Calculated properties

With PBE0, we obtain for MoSeTe in P63mc, no. 186 a calculated bandgap energy of 1.8 eV. With HSE06 hybrid DFT, we obtain for fergusonite NbYO4 a calculated bandgap energy of 5.1 eV. In the lab, NbYO4 (C2/c) shows a band gap of 4.4 eV (transmittance). With HSEsol, we obtain for the rock-salt SrTe(110) surface (7.0 Å film) a calculated bandgap energy of 1.7 eV. As measured, bulk SrTe (Fm-3m) has a smallest direct gap of 3.6 eV (optical spectroscopy). Calculations on the (11-20) surface of Zn2SSe in P3m1 (5.9 Å film) with PBEsol+D3(BJ) yield a calculated bandgap energy of 2.4 eV. With DFT-LDA, we obtain for the InAs(110) surface (6.6 Å film) a calculated bandgap energy of 0.5 eV. As measured, bulk InAs (sphalerite, F-43m) has a band gap of 0.36 eV (at Γ). With DFT (PBE), we obtain for the HgCdSe2(11-20) surface in P3m1, no. 156 (6.5 Å film) a calculated bandgap energy of 1.7 eV. Calculations on the Al5PAs4(100) surface in I-4m2, no. 119 (8.0 Å film) with DFT (PBEsol) yield a calculated bandgap energy of 1.1 eV. With HSE06@PBE, we obtain for ZrHf2Se6 in C2/m, no. 12 a calculated bandgap energy of 1.0 eV. With HSE06@PBE, we obtain for the (010) surface of GeSi2N4 in P21/m (4.4 Å film) a calculated bandgap energy of 1.9 eV. Calculations on the Ta2MgO6(001) surface in P42/mnm, no. 136 (13.8 Å film) with DFT (PBEsol) yield a calculated bandgap energy of 2.7 eV. As measured, Ta2MgO6 (P42/mnm) has an optical gap of 4.28 eV (at an unstated temperature, from the absorption edge in transmission, on a single crystal). With HSE06@PBE, we obtain for the HfGeO4(100) surface in Cmmm, no. 65 (9.8 Å film) a calculated bandgap energy of 2.2 eV. With DFT (PBEsol), we obtain for V2MgO6 in C2/m, no. 12 a calculated bandgap energy of 2.5 eV. Calculations on Sn2SeTe in P4/mmm, no. 123 with HSE03 yield a calculated bandgap energy of 0.0 eV. With PBE+D3, we obtain for Bi2Te3 in R-3m a calculated bandgap energy of 0.2 eV. Experimentally, it has a band gap of 0.15 eV (300 K). Calculations on the chalcopyrite GaCuSe2(110) surface in I-42d, no. 122 (10.0 Å film) with HSE06+D3(BJ) yield a calculated bandgap energy of 1.9 eV. In the lab, bulk GaCuSe2 (chalcopyrite, I-42d) shows a band gap of 1.63 eV (298 K). Calculations on TaBiO2Se2 in Pm, no. 6 with PBE0@PBE yield a calculated bandgap energy of 2.5 eV.